Calculated properties

| formula | space group | system | theory | remark | result | lab value |
|---|---|---|---|---|---|---|
| Cs4CrGeBr12 | R-3m | - | DFT (PBEsol) | - | N(E) within ~0.4 eV of EF 0.766 states/eV per atom; spin polarisation of the electronic states near the Fermi level 30.05 %; max. atomic spin moment ms 2.160 μ_B | - |
| HfPb3S10V | P3m1 | keeping the HfVSn3S10 lattice | r2SCAN+D3(BJ) | - | N(E) within ~0.4 eV of EF 0.235 states/eV per atom; spin polarisation of the electronic states near the Fermi level 69.22 %; max. atomic spin moment ms 1.480 μ_B | - |
| Co3Ni4RuSi4 | P-1 | +2% biaxial strain parallel to (100) | HSE06 hybrid DFT | - | N(E) within ~0.4 eV of EF 0.494 states/eV per atom | - |
| SnSTe | Cm | - | DFT-LDA | - | N(E) within ~0.4 eV of EF 0.287 states/eV per atom | - |
| NbPdSi | Pnma | +2.4% (010) biaxial strain, out-of-plane dimension fixed | HSE06 hybrid DFT | - | N(E) within ~0.4 eV of EF 0.436 states/eV per atom; total energy per atom referenced to zero strain 22.25 meV/atom; mean in-plane stress (negative in compression) 9.383 GPa | - |
| B5Ga2N6P | R3m | +2% (0001) biaxial strain, out-of-plane dimension fixed | DFT (PBEsol) | - | N(E) within ~0.4 eV of EF 0.039 states/eV per atom; total energy per atom referenced to zero strain 10.44 meV/atom; mean in-plane stress (negative in compression) 10.38 GPa | - |
| CoFe5Zn2 | Pbam | - | DFT (PBEsol) | - | N(E) within ~0.4 eV of EF 0.811 states/eV per atom; max. atomic spin moment ms 2.452 μ_B | - |
| C3SiZr8 | R-3m | pressurized to 4 GPa | r2SCAN meta-GGA | - | N(E) within ~0.4 eV of EF 0.505 states/eV per atom | - |
| ordered Sc4As0.5P0.5Bi3 | Immm | -0.5% biaxial strain parallel to (100) | BEEF-vdW | - | N(E) within ~0.4 eV of EF 0.300 states/eV per atom; total energy per atom referenced to zero strain 0.475 meV/atom; mean in-plane stress (negative in compression) -0.576 GPa | - |
| Ag2InS2Se | Cc | +3% (001) biaxial strain, out-of-plane dimension fixed | SOGGA | doubtful: the average over energy may be far from the value at the Fermi level itself, and can even change the other way | N(E) within ~0.4 eV of EF 0.514 states/eV per atom | - |
| Ag2AuIn6Ni3Pd3 | R3 | - | HSE06 hybrid DFT | - | N(E) within ~0.4 eV of EF 0.376 states/eV per atom | - |
| Ge5PbSe8 | C2/m | - | rVV10 | - | N(E) within ~0.4 eV of EF 0.543 states/eV per atom | - |
| Cd5S2Se3SnTe | Cm | strained +4.5% in shear between [010] and [100] | r2SCAN meta-GGA | - | N(E) within ~0.4 eV of EF 0.060 states/eV per atom; total energy per atom referenced to zero strain 4.409 meV/atom; shear component of the stress tensor 1.179 GPa | - |
| HfPRh | Pnma | - | DFT-LDA | - | N(E) within ~0.4 eV of EF 0.229 states/eV per atom | - |
| BaBiPS4 | C2/m | - | r2SCAN meta-GGA | - | N(E) within ~0.4 eV of EF 0.276 states/eV per atom | - |
| S4Se2Sn2V | Cm | alternating spin-up and spin-down (010) planes | rVV10 | - | N(E) within ~0.4 eV of EF 0.421 states/eV per atom; max. atomic spin moment ms 0.907 μ_B; energy relative to the ferromagnetically initialized configuration -0.28 meV per V atom | - |
| Fe9Al2In | P-3m1 | - | DFT (PBEsol) | - | N(E) within ~0.4 eV of EF 0.701 states/eV per atom; spin polarisation of the electronic states near the Fermi level -30.78 %; max. atomic spin moment ms 2.380 μ_B | - |
| C5MoSi2Ti2 | P3m1 | P3m1 site ordering, fraction of unlike pairs = 0% | DFT (PBEsol) | - | N(E) within ~0.4 eV of EF 0.400 states/eV per atom; configurational energy relative to the ordered P3m1 structure containing 25% unlike pairs 29.84 meV/atom | - |
| C2N5Ti6Zr | Cm | ε_[010] = -3%, uniaxial | DFT (PBEsol) | - | N(E) within ~0.4 eV of EF 0.329 states/eV per atom; total energy per atom referenced to zero strain 18.03 meV/atom; applied uniaxial stress (σ > 0 for tension) -20.56 GPa | - |
| Ag6BiS4SbSe4 | P1 | - | DFT (PBEsol) | - | N(E) within ~0.4 eV of EF 0.429 states/eV per atom | - |
| Al5Co6Si | Cmmm | - | HSE06 hybrid DFT | - | N(E) within ~0.4 eV of EF 0.287 states/eV per atom; spin polarisation of the electronic states near the Fermi level 13.23 %; max. atomic spin moment ms 0.822 μ_B | - |
| C12H16Cl2AuN4O2 | P-1 | +1.6% biaxial strain parallel to (001) | r2SCAN+D3(BJ) | doubtful: the average over energy may be far from the value at the Fermi level itself, and can even change the other way | N(E) within ~0.4 eV of EF 0.074 states/eV per atom | - |
| Fe3Si | Fm-3m | spins alternating (110) planes | MS1 | - | N(E) within ~0.4 eV of EF 0.791 states/eV per atom; max. atomic spin moment ms 2.146 μ_B; relative energy vs. the run started from ferromagnetic order 40.11 meV per Fe atom | Fe3Si (Fm-3m): ordered moment = 2.4 μB (for Fe) |
| CoGe8NiPd2 | C2 | - | MS-B86bl | - | N(E) within ~0.4 eV of EF 0.356 states/eV per atom | - |
| BaPtGe | P213 | -2% biaxial strain in the (001) plane | r2SCAN meta-GGA | - | N(E) within ~0.4 eV of EF 0.274 states/eV per atom; total energy per atom referenced to zero strain 6.147 meV/atom; mean in-plane stress (negative in compression) -1.773 GPa | - |
| CoIr2Zn | C2/m | parallel spins | DFT-LDA | - | N(E) within ~0.4 eV of EF 1.186 states/eV per atom; spin polarisation of the electronic states near the Fermi level -6.12 %; max. atomic spin moment ms 0.470 μ_B | - |
| La2SbSe | R-3m | - | r2SCAN meta-GGA | - | N(E) within ~0.4 eV of EF 0.426 states/eV per atom; ΔE relative to the P4/mmm configuration -13.94 meV/atom | - |
| Co3LaPu4 | I4/mcm | - | DFT (PBEsol) | doubtful | N(E) within ~0.4 eV of EF 2.795 states/eV per atom; spin polarisation of the electronic states near the Fermi level 70.04 %; max. atomic spin moment ms 4.421 μ_B | - |
| HfZr3Se6Te2 | P3m1 | - | HSE06+D3(BJ) | - | N(E) within ~0.4 eV of EF 0.122 states/eV per atom | - |
| MnFePtCo | Imm2 | -1.2% uniaxial strain along [100] | HSE12s | doubtful: it relaxed to a cell whose proportions differ from the given one's by over 8% | N(E) within ~0.4 eV of EF 0.322 states/eV per atom; max. atomic spin moment ms 4.460 μ_B; total energy per atom referenced to zero strain 3.112 meV/atom; applied uniaxial stress (σ > 0 for tension) -2.525 GPa | - |
| Cu2GaO4V | P-6m2 | - | r2SCAN meta-GGA | doubtful: the run may have ended in a false, metastable or unconverged electronic or spin state | N(E) within ~0.4 eV of EF 0.290 states/eV per atom; spin polarisation of the electronic states near the Fermi level 99.74 % | - |
| V5S8 | C2/m | +1.5% biaxial strain in the (100) plane | DFT (PBEsol) | - | N(E) within ~0.4 eV of EF 0.708 states/eV per atom; spin polarisation of the electronic states near the Fermi level 17.97 %; max. atomic spin moment ms 1.406 μ_B; total energy per atom referenced to zero strain 3.911 meV/atom; mean in-plane stress (negative in compression) 2.826 GPa | unstrained V5S8 (C2/m): ordered moment = 1.5 μB (for V, neutron diffraction) |